According to rev-vdW-DF2, Pd3Te2 (space group Cmcm) has a formation energy of -0.3 eV/atom.
According to r2SCAN+rVV10, AuLaGe (space group P63mc) has a formation energy of -1.0 eV/atom.
According to DFT-r2SCAN, Th2HTe3 (space group Pnma) has a formation energy of -1.3 eV/atom.
At the DFT-r2SCAN level, Hf2GaC (space group P63/mmc) shows a formation energy of -0.9 eV/atom.
According to r2SCAN+rVV10, CeHCl2 (space group P63/mmc) has a formation energy of -2.1 eV/atom.
According to DFT-r2SCAN, BeNb2Si (space group Amm2) has a formation energy of -0.6 eV/atom.
At the DFT-PBEsol level, Au2TiAl (space group Fm-3m) shows a formation energy of -0.5 eV/atom.
According to r2SCAN+rVV10, BaSi2O2N2 (space group Pbcn) has a formation energy of -2.4 eV/atom.
At the r2SCAN+rVV10 level, AlGa3SbAs3 (space group R3m) (no spin) shows a formation energy of -0.4 eV/atom.
According to DFT-r2SCAN, SnFeRe2 (space group F-43m) has a formation energy of 0.5 eV/atom.
At the r2SCANh level, In16Sc15LaO48 (space group R3) shows a formation energy of -2.8 eV/atom.
At the DFT-r2SCAN level, LaMgIn5 (space group P4/mmm) shows a formation energy of -0.4 eV/atom.
At the r2SCAN+rVV10 level, Ba2CaMgAl2F14 (space group C2/c) shows a formation energy of -4.1 eV/atom.
According to DFT-r2SCAN, MgCaSrTeO6 (space group Pc) has a formation energy of -2.5 eV/atom.
At the DFT-r2SCAN level, Cu4LaCa (space group Immm) shows a formation energy of -0.1 eV/atom.
At the DFT-r2SCAN level, ScHf7B16 (space group P6/mmm) (no spin) shows a formation energy of -1.1 eV/atom.
According to r2SCANh, Ag4Ga3SbS8O32 (space group C2/m) has a formation energy of -1.4 eV/atom.
At the r2SCAN+rVV10 level, Bi4Te5S (space group Cm) shows a formation energy of -0.3 eV/atom.
At the DFT-r2SCAN level, orthorhombic Ca2Si (space group Pnma) shows a formation energy of -0.5 eV/atom. Experiment gives it a formation enthalpy of -168 kJ/mol, or -0.5804 eV/atom (powder, 298 K, Knudsen effusion mass spectrometry and microbalance).
According to r2SCAN+rVV10, Bi8SnGe7Se20 (space group P3m1) has a formation energy of -0.3 eV/atom.
At the r2SCAN+rVV10 level, TiGeTe6 (space group C2/m) (no spin) shows a formation energy of -0.3 eV/atom.
According to DFT-r2SCAN, Cu2B2Se3S (space group C2) has a formation energy of -0.2 eV/atom.
At the DFT-r2SCAN level, Ti4GeN3 (space group P63/mmc) shows a formation energy of -1.6 eV/atom.
According to DFT-r2SCAN, Hf4UN5 (space group R-3m) has a formation energy of -1.9 eV/atom.
According to DFT-r2SCAN, Fe3ZrGe2 (space group P63/mmc) has a formation energy of -0.3 eV/atom.
According to DFT-r2SCAN, Ir13Fe3 (space group Im-3m) has a formation energy of -0.1 eV/atom.
At the HSE06+D3 level, AlS (space group P63/mmc) shows a formation energy of -1.0 eV/atom.
At the DFT-r2SCAN level, antiperovskite AlSc3C shows a formation energy of -0.7 eV/atom.
According to DFT-r2SCAN, Zn3MgTe4 (space group P-43m) has a formation energy of -0.7 eV/atom.
At the r2SCAN+rVV10 level, GaAg2BSe4 (space group I-4) shows a formation energy of -0.3 eV/atom.
According to DFT-r2SCAN, Cu2V3 (space group I4/mmm) has a formation energy of 0.0 eV/atom.
At the r2SCAN+rVV10 level, K3SbSe3 (space group P213) shows a formation energy of -1.1 eV/atom.